Computed values

At the r2SCAN meta-GGA level, Nb$_6$AlSn in Pm$\bar{3}$ shows a V/N of 18.0 A^3/atom.

At the HSE06 hybrid DFT level, Al$_3$P$_2$As (11$\bar{2}$0) in P3m1 (7.8 Å thin film) shows an ionization potential of 6.09 eV.

According to DFT (PBE), the neutral Si vacancy (V$_\text{Si}$) in zinc-blende Si$_{0.5}$Ge$_{0.5}$ (calculated in a cell of 54 atoms) has an avg. 1NN radial relaxation around the defect (+ outward, − inward) of -0.161 angstrom and a maximum host-atom displacement of 0.161 angstrom.

According to DFT (PBE), Al$_2$InGa$_3$AsN$_5$ in P3 has a CBM effective mass of 0.17 mₑ.

At the GFN1-xTB (tight binding) level, the neutral Si vacancy (V$_\text{Si}$) (next to 1 C) in CSi$_3$ in P3m1 (calculated in a cell of 36 atoms) shows a density of states N(E) averaged over approximately E$_F$ ± 0.4 eV of 0.135 states/eV per atom.

According to DFT (PBEsol), the neutral Br vacancy (V$_\text{Br}$) in ordered CsCl$_{0.5}$Br$_{0.5}$ in P4/mmm (biaxial ε$_∥$ = +1.2% on (001), 32 atoms/cell) has a computed max. energy gap near E$_F$ of 3.793 eV and a computed energy gap between occupied and unoccupied states of 0.237 eV.

According to DFT (PBEsol), CdZnSSe in Pmm2 has a unit cell dimension a of 4.005 angstrom, a unit-cell parameter b of 4.055 angstrom and a unit cell dimension c of 5.792 angstrom.

According to HSE06 hybrid DFT, a film, in (110) orientation, of SiS$_2$ (silicon(IV) sulfide) (ca. 14 Å thick, outermost sulfur exchanged for selenium) has a CBM depth below vacuum of 3.93 eV.

At the DFT (PBE) level, W substituting for Ta in TaN in P-6m2 (under -2.4% of biaxial strain in the (0001) plane, 1 in 18) (remark: doubtful: it includes the strain energy of another functional's geometry) shows a substitutional energy of 1.62 eV.

According to mBJ, Sb substituting for Si (site 1 of 2) in ScSi2TaO8 in I-4m2 (1 in 6) (remark: doubtful: the moment doesn't fit the electron count, so bands are partly filled on this k-mesh) has a computed max. energy gap near E$_F$ of 2.646 eV and a computed energy gap between occupied and unoccupied states of 0.000 eV.

According to vdW-DF, Bi incorporated on the Sn sublattice (Bi$_\text{Sn}$) (next to 2 Au and 4 Cu) in AuCu$_3$Sn$_4$ in P2/m (1 of 16 replaced) (remark: doubtful: it includes the strain energy of another functional's geometry) has a substitutional energy of 0.21 eV.

According to TPSS, Cd$_2$MgS$_3$ (11$\bar{2}$0) in P3m1 (8.2 Å thin film) has a CBM depth below vacuum of 3.82 eV.

At the r2SCAN meta-GGA level, Sc$_4$Al$_3$Cu in Im$\bar{3}$m shows a ΔH$_f$ of -0.43 eV per atom.

At the DFT (PBEsol) level, the (010) surface of HfTiO4 in P21/m (3.8 Å film) shows a CBM depth below vacuum of 3.51 eV.

According to SevenNet-0 (machine-learned potential), neutral interstitial H (H$_\text{i}$) in Hg$_3$Zn$_3$SeTe$_5$ in P3m1 (36-atom supercell, elemental reference states) has a formation enthalpy of 0.41 eV.

At the PET-OMAD-S (machine-learned potential) level, B$_{12}$P$_6$As$_3$BiSb$_2$ in Pm shows a v$_t$ (polycrystal) of 4.423 km/s and a θ$_D$ from the mean sound velocity of 610.0 K.

According to DFT (PBE), MgZn$_2$S$_2$Se (100) in I$\bar{4}$m2 (8.0 Å thin film) has a surface energy of 0.42 J m-2.

According to PBEsol+D3(BJ), C incorporated on the N sublattice (C$_\text{N}$) in willemite-II trisilicon tetranitride (1 of 16 replaced) (remark: doubtful: it includes the strain energy of another functional's geometry) has a substitutional energy of 3.87 eV.

At the r²SCAN+rVV10 level, a 2D form of Bi$_3$Sb$_5$S$_6$Se$_6$ (remark: doubtful: it includes the strain energy of another functional's geometry) shows a mixing enthalpy ΔH$_{mix}$ with respect to Bi$_4$S$_3$Se$_3$ and Sb$_4$S$_3$Se$_3$ in the same 2D structure of -4.980 meV per atom.

At the r2SCAN meta-GGA level, fluorite hafnium(IV) oxide shows a V/N of 10.6 A^3/atom. When HfO2 (Fm-3m) is measured, the volume is 11.15 Å³/atom (diffraction).

According to PBE+D3(BJ), wurtzite AlN in P63mc has a computed max. energy gap near E$_F$ of 4.268 eV and a computed energy gap between occupied and unoccupied states of 4.268 eV. In the lab, it shows a band gap of 5.9 eV.

At the r2SCAN meta-GGA level, the neutral S vacancy (V$_\text{S}$) (site 1 of 2) in ordered CdS$_{0.5}$Se$_{0.5}$ in R3m (32-atom supercell, elemental reference states) shows a formation enthalpy of 3.06 eV.

At the r2SCAN meta-GGA level, a neutral Ga-on-Y antisite (Ga$_\text{Y}$) (site 3 of 3) in ordered Y$_3$Sc$_{0.5}$Ga$_{0.5}$N$_4$ in C2/m (calculated in a cell of 32 atoms) shows an avg. 1NN radial relaxation around the defect (+ outward, − inward) of -0.085 angstrom and a maximum host-atom displacement of 0.588 angstrom.

At the SevenNet-l3i5 (machine-learned potential) level, Rb$_2$SnF$_6$ (rubidium hexafluorostannate(IV)) in P$\bar{3}$m1 shows a ΔH$_f$ of -2.80 eV per atom.